RaAu2Cl6 in Immm | PBEsol (remark: without LO-TO splitting) | highest-frequency Γ mode without LO–TO splitting: 339 cm^-1
hexagonal boron nitride | vdW-DF3-opt2 | volume: 9 Å³/atom; vs experimental value: volume = 9.04 Å³/atom (diffraction)
LaLu2Zn in P4mm, keeping the LaSc2Zn lattice | r2SCAN | electron-phonon resistivity at 300 K: 80 micro-ohm cm
In2AlNSb2 in P3m1 | HSE12s | computed Eg: 0.0 eV